{"compound": "As2FeMnNa", "space_group": "P42/mmc", "method": "DFT (r2SCAN)", "V/N [Å3/atom]": 20}
{"compound": "CaLu4Si3", "space_group": "P-6c2", "method": "DFT (r2SCAN)", "V/N [Å3/atom]": 23}
{"compound": "NOF", "space_group": "Pnma", "method": "HSE06+D3", "V/N [Å3/atom]": 18}
{"compound": "lithium thioantimonate (Li3SbS4)", "space_group": "P-43m", "method": "DFT (r2SCAN)", "V/N [Å3/atom]": 22}
{"compound": "In2Li2MgPd3", "space_group": "Pm", "method": "r2SCAN+rVV10", "V/N [Å3/atom]": 16}
{"compound": "Mn2Co4SnSi", "space_group": "P4/mmm", "method": "DFT (PBE)", "V/N [Å3/atom]": 12}
{"compound": "I2LaNSr", "space_group": "Ima2", "method": "r2SCAN+rVV10", "V/N [Å3/atom]": 32}
{"compound": "AlNaSe2", "space_group": "I4/mcm", "method": "HSEsol", "V/N [Å3/atom]": 22, "expt.": "AlNaSe2 (C2/c): volume = 24.88 Å³/atom (diffraction)"}